Simulation summary

* RuPt6Ni in P4/mmm: SevenNet-0 (machine-learned potential) elastic constant C44 101.4 GPa, Poisson's ratio (Hill average) 0.389, longitudinal speed of sound in a polycrystal 4.131 km/s, transverse speed of sound in a polycrystal 1.760 km/s, elastic Debye temperature 240.6 K
* Hf₂CBi in P6₃/mmc: SevenNet-0 (machine-learned potential) elastic constant C44 35.98 GPa, Poisson's ratio (Hill average) 0.324, longitudinal speed of sound in a polycrystal 3.722 km/s, transverse speed of sound in a polycrystal 1.898 km/s, elastic Debye temperature 240.5 K
* AlAuMg₂Te₄ in I4̄2m: MACE-MPA-0 (machine-learned potential) elastic constant C44 16.03 GPa, Poisson's ratio (Hill average) 0.368, longitudinal speed of sound in a polycrystal 3.363 km/s, transverse speed of sound in a polycrystal 1.537 km/s, elastic Debye temperature 161.2 K
* Sn₂GePb in I4̄2d: SevenNet-0 (machine-learned potential) elastic constant C44 5.24 GPa, Poisson's ratio (Hill average) 0.420, longitudinal speed of sound in a polycrystal 2.585 km/s, transverse speed of sound in a polycrystal 0.959 km/s, elastic Debye temperature 98.49 K
* Al₂InBSb₄ in P4̄m2: PET-OMat-S (machine-learned potential) elastic constant C44 32.88 GPa, Poisson's ratio (Hill average) 0.280, Vickers hardness (empirical estimate) 4.029 GPa, longitudinal speed of sound in a polycrystal 4.237 km/s, transverse speed of sound in a polycrystal 2.342 km/s, elastic Debye temperature 254.5 K
* Ba3MnO4 in R-3c: PET-OMat-S (machine-learned potential) elastic constant C44 30.85 GPa, Poisson's ratio (Hill average) 0.310, longitudinal speed of sound in a polycrystal 4.316 km/s, transverse speed of sound in a polycrystal 2.267 km/s, elastic Debye temperature 279.0 K
* In₂ZnNi₉ in P4/mmm: PET-OMat-S (machine-learned potential) elastic constant C44 92.69 GPa, Poisson's ratio (Hill average) 0.335, longitudinal speed of sound in a polycrystal 5.138 km/s, transverse speed of sound in a polycrystal 2.561 km/s, elastic Debye temperature 369.0 K
* MnV₂ in I4/mmm: MACE-MPA-0 (machine-learned potential) elastic constant C44 89.33 GPa, Poisson's ratio (Hill average) 0.307, longitudinal speed of sound in a polycrystal 7.176 km/s, transverse speed of sound in a polycrystal 3.788 km/s, elastic Debye temperature 544.4 K
* BaZrO3 in R-3: PET-OMat-S (machine-learned potential) elastic constant C44 29.96 GPa, Poisson's ratio (Hill average) 0.333, longitudinal speed of sound in a polycrystal 5.138 km/s, transverse speed of sound in a polycrystal 2.573 km/s, elastic Debye temperature 335.4 K [expt.: BaZrO3 (Pm-3m): Poisson's ratio = 0.237 (polycrystal, 96% dense, 298 K), Debye temperature = 544 K (from elastic constants, ultrasonic pulse echo)]
* Al₅CoTi₂ in P4/mmm: EAM (force field) elastic constant C44 49.70 GPa, Poisson's ratio (Hill average) 0.319, longitudinal speed of sound in a polycrystal 6.181 km/s, transverse speed of sound in a polycrystal 3.188 km/s, elastic Debye temperature 421.7 K
* Al₆ScBSb₈ in P3m1: SevenNet-l3i5 (machine-learned potential) elastic constant C44 10.73 GPa, Poisson's ratio (Hill average) 0.368, longitudinal speed of sound in a polycrystal 4.057 km/s, transverse speed of sound in a polycrystal 1.855 km/s, elastic Debye temperature 202.2 K
* AlCdRh₄Sc₂ in P4/mmm, at the lattice parameters of Sc₂Rh₄TlAl: MACE-MPA-0 (machine-learned potential) elastic constant C44 83.59 GPa, Poisson's ratio (Hill average) 0.309, longitudinal speed of sound in a polycrystal 5.196 km/s, transverse speed of sound in a polycrystal 2.733 km/s, elastic Debye temperature 360.0 K
* AgGaTe2 in P-4m2: vdW-DF3-opt2 elastic constant C44 19.67 GPa, Poisson's ratio (Hill average) 0.360, longitudinal speed of sound in a polycrystal 3.310 km/s, transverse speed of sound in a polycrystal 1.548 km/s, elastic Debye temperature 165.3 K [expt.: AgGaTe2 (I-42d): longitudinal speed of sound = 2.99 km/s; AgGaTe2 (chalcopyrite, I-42d): Debye temperature = 212 K]
* In3PAs2 in I-4m2: GGA-PBEsol elastic constant C44 37.51 GPa, Poisson's ratio (Hill average) 0.294, Vickers hardness (empirical estimate) 4.247 GPa, longitudinal speed of sound in a polycrystal 4.253 km/s, transverse speed of sound in a polycrystal 2.297 km/s, elastic Debye temperature 253.6 K
* GaMo₂C in R3̄m: PET-MAD-S 1.6 (machine-learned potential) elastic constant C44 26.76 GPa, Poisson's ratio (Hill average) 0.385, longitudinal speed of sound in a polycrystal 5.061 km/s, transverse speed of sound in a polycrystal 2.189 km/s, elastic Debye temperature 310.6 K
* NaAgRuCl6 in P312: MACE-MPA-0 (machine-learned potential) elastic constant C44 3.44 GPa, Poisson's ratio (Hill average) 0.357, longitudinal speed of sound in a polycrystal 2.512 km/s, transverse speed of sound in a polycrystal 1.184 km/s, elastic Debye temperature 133.0 K